## Ti3Ir in Fm-3m
GGA-PBEsol results
atomic volume: 15.0 Å³ per atom
experiment: Ti3Ir (Pm-3n): volume 15.71 Å³/atom (diffraction)

## AgK2O4Sb in I-4
GGA-PBEsol results
atomic volume: 18.0 Å³ per atom

## MnTe2 in P-3m1
DFT-LDA results
remark: doubtful
atomic volume: 22.6 Å³ per atom
experiment: MnTe2 (Pa-3): volume 27.89 Å³/atom (diffraction)

## L10 CoPt
GGA-PBEsol results
atomic volume: 12.9 Å³ per atom
experiment: volume 13.34 Å³/atom (diffraction)

## C3Si7 in R3m
GGA-PBEsol results
atomic volume: 13.1 Å³ per atom

## BiIn4Ni4Sb3 in P-43m
AM05 results
atomic volume: 20.1 Å³ per atom

## CoNi2Ru in I4/mmm
SevenNet-0 (machine-learned potential) results
atomic volume: 11.7 Å³ per atom

## AgPSn in R3m
SOGGA results
atomic volume: 26.0 Å³ per atom